LDA run on zinc-blende CdS [F-43m], +2.25% biaxial strain in the (110) plane finished: average volume per atom = 24.6 Å³ per atom [measured: unstrained CdS (F-43m): volume 24.81 Å³/atom (diffraction)]
LDA run on cubic Laves phase SrIr2 finished: average volume per atom = 18.2 Å³ per atom
GGA-PBEsol run on C2 Si1 Ta1 [P-6m2] finished: average volume per atom = 11.7 Å³ per atom
LDA run on Ba1 Mg2 Sb2 [P-3m1] finished: average volume per atom = 30.9 Å³ per atom [measured: volume 31.92 Å³/atom (diffraction)]
PET-MAD-S 1.6 (machine-learned potential) run on beta-SiC, (001) in-plane biaxial strain of +1% finished: average volume per atom = 10.5 Å³ per atom [measured: unstrained SiC (F-43m): volume 10.35 Å³/atom (diffraction)]
SevenNet-l3i5 (machine-learned potential) run on Cr1 V1 [Pm-3m] finished: average volume per atom = 12.4 Å³ per atom
GGA-PBEsol run on Ga1 In1 N2 [R3m], uniaxial strain ε = +3.6% along [0001] finished: average volume per atom = 13.7 Å³ per atom
LDA run on WVN2 [P-6m2] finished: average volume per atom = 9.1 Å³ per atom